| crystal | space group | case | functional | atomic volume [Å³/atom] | expt. |
|---|---|---|---|---|---|
| K3Na6AsP2 | Immm | - | PET-OMat-S (machine-learned potential) | 25 | - |
| InRh$_2$NbTa | Cmcm | - | r2SCAN | 17 | - |
| D1a Ni$_4$W | - | - | MEAM (force field) | 12 | volume = 11.67 Å³/atom (diffraction) |
| half-Heusler TiIrAs | F-43m | - | PET-OMat-S (machine-learned potential) | 18 | - |
| Na$_2$CsAs | R$\bar{3}$m | - | PET-MAD-S 1.6 (machine-learned potential) | 34 | - |
| Ga$_3$AlN$_2$AsSb | Pmm2 | - | r2SCAN | 17 | - |
| XeF2 | I4/mmm | - | rVV10 | 20 | - |
| K$_3$Cs$_3$TeS$_2$Se$_3$ | R3 | - | HISS | 40 | - |
| ordered Zr$_{0.5}$Ti$_{0.5}$Zn$_2$ | F$\bar{4}$3m | +1.5% biaxial strain in the (001) plane | PET-OMat-S (machine-learned potential) | 16 | - |
| HfBaN$_2$ | I$\bar{4}$2d | - | r2SCAN | 19 | - |
| HgTlAlSeTe3 | P1 | - | TM | 32 | - |
| Ti$_3$Te$_2$Se | R32 | - | HISS | 19 | - |
| Sn$_3$CdTe$_4$ | P4/mmm | - | HSE06 | 31 | - |
| In$_5$AlNi$_2$Co$_4$ | I4/mmm | - | PBEsol | 14 | - |
| Zn$_3$SSe$_2$ | I$\bar{4}$m2 | +0.8% biaxial strain in the (001) plane | Stillinger-Weber (force field) | 22 | - |
| barium diselenide | C2/c | - | vdW-DF3-opt2 | 33 | volume = 33.10 Å³/atom (diffraction) |
| CuHg2GaS4 | I-42m | - | LDA | 21 | - |
| ordered SnS$_{0.5}$Te$_{0.5}$Se | Cm, monoclinic | - | LDA | 32 | - |
| La2Zn2PSbO2 | P4mm | +3% uniaxial strain along [100] | PBEsol | 19 | - |
| TiLa$_2$MgO$_6$ | C2/m | - | r2SCAN | 12 | TiLa2MgO6 (P21/c): volume = 12.10 Å³/atom (diffraction) |
| BaSi$_6$N$_8$O | Imm2 | at 6 GPa | PET-MAD-S 1.6 (machine-learned potential) | 12 | - |
| NiZnSi | P42/mmc | - | PBEsol | 14 | - |
| CuHg2InSe4 | I-4 | -0.5% biaxial strain in the (001) plane | PBEsol | 26 | - |
| WPt | Pmma | - | PBEsol | 15 | - |